DFT results

hexagonal MgZnSSe (space group P63mc), (10-10) facet, slab thickness = 10.4 Å | HSE06 | computed smallest direct gap: 2.901 eV
LaTaN2O (space group Pmc21) | r²SCAN | computed smallest direct gap: 1.857 eV; vs experimental value: LaTaN2O (alloy, Imma): band gap 2.0 eV (optical measurement)
orthorhombic HfPTe (space group Immm), (100) facet, slab thickness = 10.8 Å | HSE06 | computed smallest direct gap: 0.431 eV
PbSnO3 (space group C2/m), (100) surface, 12.6 Å film | r²SCAN | computed smallest direct gap: 2.590 eV; vs experimental value: bulk PbSnO3 (Fd-3m): band gap 2.8 eV (powder, UV-vis diffuse reflectance)
cubic PdTl2F6 (space group Fm-3m), (110) facet, slab thickness = 9.0 Å | HSE03 | computed smallest direct gap: 3.498 eV
tetragonal RaSr2F6 (space group I4/mmm), (100) facet, slab thickness = 4.2 Å | HLE16 | computed smallest direct gap: 7.194 eV
orthorhombic WSSe (space group Pnnm) | rev-vdW-DF2 | computed smallest direct gap: 1.273 eV; vs experimental value: WSSe (alloy, P63/mmc): optical gap 1.77 eV (1 layer, micro-photoluminescence peak)
monoclinic ScBiS3 (space group P21/m), (100) facet, slab thickness = 6.1 Å | HISS+SOC | computed smallest direct gap: 2.014 eV